Calculated properties

crystal, symmetry, case, theory, remark, computed direct band gap [eV], experiment
As1 Cd2 I1, "P3m1, trigonal", "nanosheet, 1-layer slab", DFT-LDA, -, 0.299, -
monoclinic indium(II) selenide, -, "nanosheet, 3L", HSE06@PBE, -, 2.009, "bulk InSe (rhombohedral, R3m): smallest direct gap 1.35 eV"
Bi2 Ge1 Te4, "R3m, rhombohedral", -, HSE06 hybrid DFT, "doubtful: the step to a band edge, which was taken from another method's bands, may not hold here", 0.476, Bi2 Ge1 Te4 (R-3m): band gap 0.18 eV
zinc telluride, -, "(110)-oriented surface, d_slab = 17.5 Å", DFT (PBEsol), -, 1.528, bulk ZnTe (F-43m): band gap 2.39 eV (2 K)